Calculated properties

Crystal; Space group; Case; Method; Result; lab value
MoTe2 (molybdenum ditelluride); P-6m2; 2D sheet, 4 layers thick; revTPSS; electron affinity 3.88 eV; MoTe2 (P63/mmc): electron affinity = 4.14 eV (film, 5.6 nm, UPS valence edge combined with the Tauc gap)
RhPdGa; I4mm; (100) surface, 11.6 Å film; HSE; N(E) within ~0.2 eV of EF 0.428 states/eV per atom; -
CoIr3; Pmmm; Ru_Co, doped with 25% ruthenium; HSE; "N(E) within ~0.4 eV of EF 0.570 states/eV per atom; electron spin polarization in an energy window around EF -0.03 %; cell spin magnetic moment 6.779 Bohr magnetons; maximum site-projected spin moment 2.321 Bohr magnetons"; -
NiTi2As; P2_1/m; (010) face, t_film = 7.1 Å; HSE; calculated band gap 0.00 eV; -